PBE+D3(BJ) run on TaMoS3Se (P-3m1), +1.2% uniaxial strain along [11-20] finished: cell volume per atom = 18.8 Å3/atom
SevenNet-l3i5 (machine-learned potential) run on cinnabar-phase mercury selenide finished: cell volume per atom = 25.3 Å3/atom [measured: HgSe (F-43m): volume 28.15 Å³/atom (diffraction)]
PBEsol run on Hf4N3 (I4/mmm), +0.5% biaxial strain in the (001) plane finished: cell volume per atom = 13.1 Å3/atom
PET-OMAD-S (machine-learned potential) run on Na2PtH4 (I4/mmm), +1.5% biaxial strain in the (100) plane finished: cell volume per atom = 13.1 Å3/atom [measured: unstrained Na2PtH4 (I4/mmm): volume 13.49 Å³/atom (diffraction)]